Calculations on trigonal ordered Sn0.5Ge0.5S0.5Se1.5 (P3m1) with GLLB-SC yield a hole effective mass (harmonic mean over directions) of 0.475 m₀. With HSE06, we obtain for trigonal YScAlN3 (P3m1) a computed E_gap of 1.32 eV. Calculations on trigonal SnSSe (P-3m1) (-2.4% biaxial strain parallel to (0001)) with r2SCAN+D3(BJ) yield an εs of 13.9. Calculations on rhombohedral LaIr3 (R-3m) (+3% strain along the [1-100] axis, no transverse cell relaxation) with MACE-MPA-0 (machine-learned potential) (remark: doubtful: the cells may differ in a second way, such as a distortion that only some of them made, so their differences needn't come from the stated change) yield a ΔE vs. the undeformed cell of 10.28 meV/atom and an axial stress under uniaxial loading (tensile positive) of 6.759 GPa. Calculations on tetragonal Cu2SiO4 (I-42m) with SevenNet-l3i5 (machine-learned potential) (remark: not the ground state) yield an average volume per atom of 11.8 Å³/atom. Calculations on Mn2PtNi5 (Pmmm) with r2SCAN yield a density of electronic states g(E) within roughly 0.2 eV on either side of the Fermi level of 0.511 states/eV per atom, a spin polarization near the Fermi level of -14.17 % and a largest atomic spin magnetic moment of 3.639 μ_B. Calculations on tetragonal AgInSi (I4mm) with PW91 yield an average volume per atom of 20.0 Å³/atom. With RPBE, we obtain for cubic Ba2TiSnO6 (Fm-3m) an E_f of -2.52 eV atom⁻¹. Calculations on orthorhombic TaTi2PdSi4 (Pmmm) with MS2 yield a computed E_gap of 0.00 eV. With PBE, we obtain for tetragonal LaScPb (I4/mmm) an average volume per atom of 30.7 Å³/atom. With PBEsol, we obtain for orthorhombic GeC (germanium carbide) (Pmma) an average volume per atom of 12.2 Å³/atom. With PET-OMat-S (machine-learned potential), we obtain for CdAs2O6 (P-31m) a GH of 59.13 GPa, an aggregate Young's modulus Y (VRH) of 153.6 GPa, an elastic stiffness constant C11 of 296.6 GPa, an elastic stiffness constant C12 of 125.8 GPa, an elastic stiffness constant C13 of 61.20 GPa and an elastic stiffness constant C33 of 150.8 GPa. With PBEsol, we obtain for orthorhombic Sr3LaTaAl3O12 (Amm2) an average volume per atom of 11.4 Å³/atom. With PBEsol, we obtain for monoclinic CrTiCN (Cm) (+3.6% shear, axes [001] and [010]) an average nearest-neighbor distance ⟨dNN⟩ of 2.040 Å, a shortest center-to-vertex distance in the Ti coordination polyhedron of 2.068 Å and a distance from titanium to the furthest atom in its first coordination sphere of 2.128 Å. With r2SCAN, we obtain for orthorhombic ordered Ca0.5Sr0.5NbO3 (Pmm2) a density of electronic states g(E) within roughly 0.2 eV on either side of the Fermi level of 0.264 states/eV per atom. When unstrained NaCoO2 (O3-type layered, R-3m) is measured, a = 2.886, c = 15.587 Å (300 K, hexagonal setting, synchrotron powder XRD). With PBEsol, we obtain for O3-sodium cobalt oxide (+3% [1-100] uniaxial strain) a unit-cell parameter c of 15.27 Å, a crystallographic density Dx of 5.023 g/cm^3, an average nearest-neighbor distance ⟨dNN⟩ of 2.024 Å, a shortest center-to-vertex distance in the Co coordination polyhedron of 1.926 Å, a distance from cobalt to the furthest atom in its first coordination sphere of 1.957 Å and an avg. transverse strain εT of -0.720 %. Calculations on monoclinic ordered MoS0.25Se1.75 (Pm) (+1.2% [100] uniaxial strain) with PBE+D3(BJ) yield a distance from selenium to the furthest atom in its first coordination sphere of 2.542 Å and an avg. transverse strain εT of -0.220 %. With PBE, we obtain for orthorhombic ordered Sn0.5Ge0.5 (Imm2) a density of electronic states g(E) within roughly 0.2 eV on either side of the Fermi level of 0.056 states/eV per atom. In the lab, NaI (Fm-3m) at ambient pressure shows a band gap of 5.86 eV. With r2SCAN, we obtain for NaI (Fm-3m) (at 1 GPa) a computed minimum direct band gap of 4.640 eV. Calculations on hexagonal Ca3TiCBi2 (P-6m2) with SevenNet-l3i5 (machine-learned potential) yield an E_f of -0.39 eV atom⁻¹. Calculations on cubic ordered Sn0.625Si0.375 (P-43m) with PBE0 yield a computed minimum direct band gap of 1.046 eV. Calculations on a 2D form of V2MoReS8 (uniaxial strain εyy = +4.5%, y in-plane and ⊥ shortest lattice vector) with PBEsol yield a workfunction of 5.87 eV. With PBE0, we obtain for β-chromium orthophosphate (+1.5% biaxial strain parallel to (001)) (remark: not the ground state) a net spin moment of 0.50 μB/atom. With PBEsol, we obtain for L10 NiCu a lattice constant a of 2.467 Å, a unit-cell parameter c of 3.548 Å, a crystallographic density Dx of 9.404 g/cm^3, an average nearest-neighbor distance ⟨dNN⟩ of 2.467 Å, a shortest center-to-vertex distance in the Ni coordination polyhedron of 2.467 Å and a distance from nickel to the furthest atom in its first coordination sphere of 2.488 Å. Calculations on BaNiSTe (Pmm2) with PBEsol yield an average volume per atom of 24.8 Å³/atom. Calculations on wurtzite beryllium telluride (P63mc) ((0001) in-plane biaxial strain of +1.5%, no out-of-plane cell relaxation) with RPBE yield a ΔE vs. the undeformed cell of 3.850 meV/atom and a mean in-plane stress (negative in compression) of 1.937 GPa. Calculations on monoclinic ordered Zn0.75Hg0.25S0.5Se0.5 (Cm) with LDA yield a hole effective mass (harmonic mean over directions) of 0.206 m₀. With optB88-vdW, we obtain for orthorhombic ordered RbCl0.6Br0.4 (Immm) (+1% biaxial strain parallel to (001)) a computed E_gap of 4.40 eV. In experiments on Sn (Fd-3m), a = 6.491 Å (α, diamond, 298 K) and the density is 5.77 g/cm³ (α (gray tin, diamond cubic)). With PBEsol, we obtain for gray tin (elemental tin) a lattice constant a of 6.537 Å, a crystallographic density Dx of 5.645 g/cm^3 and an average nearest-neighbor distance ⟨dNN⟩ of 2.831 Å. Calculations on orthorhombic ordered Hf0.5Zr0.5SiO4 (Amm2) (pressurized to 1.5 GPa) with HSE06@PBE yield a computed E_gap of 4.47 eV. Experimentally, CuGaSe2 (I-42d) at ambient pressure has a highest zone-centre phonon of 257 cm⁻¹ (polarised infrared reflectivity). Calculations on chalcopyrite CuGaSe2 (I-42d) (at 2 GPa) with PET-OMat-S (machine-learned potential) (remark: without LO-TO splitting) yield a highest-frequency Γ mode without LO–TO splitting of 241 cm^-1. With PBEsol, we obtain for a sheet of CaCl2 (-1.5% uniaxial strain in its plane, at right angles to a shortest lattice vector) an ionization potential of 8.20 eV.